Calculated properties

## Rh5Sb3 (Cmmm)
HISS results
DOS within ~0.2 eV of E$_F$: 0.602 states/eV per atom

## AgRu$_2$W (Cmcm, orthorhombic)
LDA results
remark: doubtful: it includes the strain energy of another functional's geometry
formation energy from the elements: 0.35 eV/atom

## PtHfS$_2$Se$_2$ (C2/m, monoclinic)
RPA@r²SCAN results
formation energy from the elements: -0.94 eV/atom

## CsNaTe (P4/nmm)
HSE results
computed VBM–CBM gap: 2.81 eV

## Mg3BeTe4 (P-43m)
GGA-PBEsol results
volume: 30.2 A^3/atom

## CaSn3O4 (P-62c)
GGA-PBEsol results
computed E$_g$ (direct): 1.308 eV

## chalcopyrite MgSiN2 (I-42d)
HISS results
computed E$_g$ (direct): 5.703 eV
expt.: MgSiN2 (Pna21): smallest direct gap = 6.35 eV (film, optical transmittance)

## MgCd2ZnTe4 (Pmm2)
WC results
volume: 32.2 A^3/atom